First-principles data

Calculations on BaMg2O3 in Immm with HSE06 yield an atomic volume of 13.2 Å3/atom.

Calculations on La2W2N5H in Amm2 with r2SCAN yield an atomic volume of 12.5 Å3/atom.

With r²SCAN+rVV10, we obtain for BaSrMgP2 in Cmc21 an atomic volume of 28.2 Å3/atom.

With PBEsol, we obtain for V5SiB2 in I4/mcm an atomic volume of 10.9 Å3/atom. In the lab, V5SiB2 (I4/mcm) shows a volume of 11.38 Å³/atom (diffraction).

Calculations on Laves phase CsBi2 in Fd-3m with r2SCAN yield an atomic volume of 39.0 Å3/atom.

With r2SCAN, we obtain for NaBaB12 in Fm-3m an atomic volume of 10.7 Å3/atom.

Calculations on orthorhombic SiAs2 in Pbam with rev-vdW-DF2 yield an atomic volume of 23.2 Å3/atom. Experimentally, SiAs2 (Pa-3) has a volume of 18.21 Å³/atom (diffraction).

Calculations on Y2HfN3 in P-3m1 with r2SCAN yield an atomic volume of 13.4 Å3/atom.